Calculated properties

crystal  theory  remark  top optical phonon [cm-1]  measured
hexagonal Sb2Te  r2SCAN+D3(BJ)  without LO-TO splitting  176  Sb2Te (P-3m1): highest zone-centre phonon 162 cm⁻¹ (film, Raman at room temperature)